First-principles data

crystal  symmetry  system  experiment  functional  remark  result
Pd5In  R32  -  -  HSE06  -  bulk elastic modulus 159 GPa
BaBi2O4  C2/m  biaxial ε∥ = +1.2%, (100) plane  -  PET-OMAD-S+D3(BJ) (machine-learned potential)  -  ΔE vs. the undeformed cell 1.407 meV atom⁻¹; ⟨σ∥⟩ (tension positive) 0.993 GPa
Be2TeO  Cmmm  -  -  GW (G0W0@r2SCAN)  -  strong-absorption onset (α = 10 μm⁻¹) 4.480 eV; 589 nm reflectivity 18.83 %; index of refraction at 589 nm 2.528; extinction coefficient at 589 nm 0.102; index of refraction at 193 nm 2.961; extinction coefficient at 193 nm 1.679
CuBC4N4  P-43m  biaxial ε∥ = +1.2%, (111) plane  -  HSE06  -  calculated band-gap energy 4.82 eV
KAgAcScSe4  P2/m  -  -  GGA-PBEsol  doubtful: the cell and its end members may not have kept one structure  E_mix (ref. K2AcScSe4 and Ag2AcScSe4, both P2/m) 3.022 meV atom⁻¹
lithium niobate-type ZnGeO3  -  -  -  r²SCAN  -  mean atomic volume 9.5 Å^3/atom
MgHg2S3  Cc  -  -  GGA-PBEsol  -  mean atomic volume 24.3 Å^3/atom
Cu2CdSiO4  C2/m  -  -  GGA-PBEsol  -  mean atomic volume 11.6 Å^3/atom
Cd3Hg2Se5  I-4m2  -1% uniaxial strain along [100]  -  r²SCAN  -  ΔE vs. the undeformed cell 0.382 meV atom⁻¹; tension-positive uniaxial stress -0.420 GPa
AuPdIn2  Pm  -  -  N12  -  formation energy from the elements -0.33 eV per atom
TaC  P-62m  -  TaC (Fm-3m): formation enthalpy -34.3 kcal/mol (298 K)  r²SCAN  -  formation energy from the elements -0.23 eV per atom
D022 VNi3  -  biaxial ε∥ = +0.75%, (001) plane  -  r²SCAN  -  perpendicular strain ε⊥ along the (001) normal -0.801 %
HfPdAgCd  F-43m  -  -  r²SCAN  -  D(E) averaged from about 0.2 eV below to about 0.2 eV above EF 0.614 states/eV per atom; avg. Fermi velocity vF 4.903 10⁵ m/s; directionally averaged bare plasma frequency 4.781 eV; directionally averaged resistivity–mean free path product 11.88 10⁻¹⁶ Ω m²
Hg2SnSiAs4  I-4  +1% biaxial strain in the (001) plane  -  SG4  -  mean atomic volume 26.0 Å^3/atom
WO3  Im-3  -  WO3 (P21/c): formation enthalpy -2.184 eV/atom  optB88-vdW  doubtful: it includes the strain energy of another functional's geometry  formation energy from the elements -2.32 eV per atom
Co5NiPt3  P31m  -  -  PET-OMat-S (machine-learned potential)  -  S-wave velocity of the polycrystalline material 2.707 km/s; Debye temperature (elastic) 384.7 K
La2LiCuSi2  P-6m2  -  -  vdW-DF3-opt2  -  formation energy from the elements -0.57 eV per atom
La3Tl3S3TeSe2  Cm  sheared by +5.4% between the [100] and [010] axes  -  GGA-PBEsol  without LO-TO splitting  highest phonon wavenumber at q = 0 (without LO–TO splitting) 226 1/cm
CsRbSeF6  P3m1  -  -  HSE06  -  calculated band-gap energy 5.77 eV
Sc2HfAlN  P4/mmm  -  -  MACE-MPA-0 (machine-learned potential)  without LO-TO splitting  highest phonon wavenumber at q = 0 (without LO–TO splitting) 443 1/cm
AgZn2GaSe4  I-42m  -  -  GGA-PBEsol  -  calculated direct band gap 0.689 eV
Cu10InSn  C2/m  -  -  GGA-PBEsol  without LO-TO splitting  highest phonon wavenumber at q = 0 (without LO–TO splitting) 240 1/cm
Bi2S3  P2_1/m  fixed Bi2Se3 cell  Bi2S3 (Pnma): smallest direct gap 1.7 eV (electrodeposited film)  HSE06  -  calculated direct band gap 1.942 eV
ordered Hg0.4Cd0.6S0.8Se0.2  R3m  -  -  vdW-DF2  -  calculated band-gap energy 0.00 eV